Calculated properties

crystal & symmetry & case & theory & result & experimental value \\
\hline
GeBiGaTe4 & - & sheet & r²SCAN+rVV10 & formation energy from the elements -0.12 eV per atom & - \\
tetragonal potassium hexachloroplatinate & P4/mnc & - & PBEsol & V/N 25.5 Å3/atom & K2PtCl6 (Fm-3m): volume = 25.18 Å³/atom (98 K, diffraction) \\
rhombohedral Fe3Sn2 & R-3m & pressure: 1.5 GPa & PBEsol & V/N 15.3 Å3/atom & - \\
tetragonal FePdPt2Ni4 & P-4m2 & pressure: 6 GPa & r²SCAN & calculated VBM–CBM gap 0.00 eV & - \\